Simulation summary

crystal  symmetry  system  lab value  theory  result
LiCuAl2S4  I-4  -  -  r2SCAN  calculated min. direct gap 2.723 eV
Cd3Be3Se5Te  P3m1  -  -  r2SCAN  calculated min. direct gap 1.555 eV
Al2S2IBr  Cm  +1.2% shear strain between [010] and [100]  -  rVV10  calculated min. direct gap 1.705 eV
HfPtSi  F-43m  +2% uniaxial strain along [001]  -  HSE06  calculated min. direct gap 2.681 eV
GeAsSe  Pnna  -1.5% biaxial strain in the (001) plane  -  DD-PBE0  calculated min. direct gap 2.363 eV
Na2LiInBr2Cl4  P1  -  -  vdW-DF-C09  calculated min. direct gap 3.188 eV
rutile GeO2  P42/mnm  +2% uniaxial strain along [110], other dimensions held  unstrained GeO2 (rutile, P42/mnm): band gap = 4.6 eV (single crystal, spectroscopic ellipsometry)  B3LYP  calculated min. direct gap 3.737 eV
LiLaNBr  R3m  -  -  HSE06  calculated min. direct gap 3.329 eV; orientationally averaged effective hole mass (harmonic average) 1.108 mₑ